Computed values

BSb3Zr5 in P63/mcm by r2SCAN → shear modulus μ 81 GPa, Young's modulus 199 GPa
Bi2Rh in P21/c by r2SCAN+rVV10 → atomic volume 24.4 Å3/atom; vs lab value: volume = 24.14 Å³/atom (diffraction)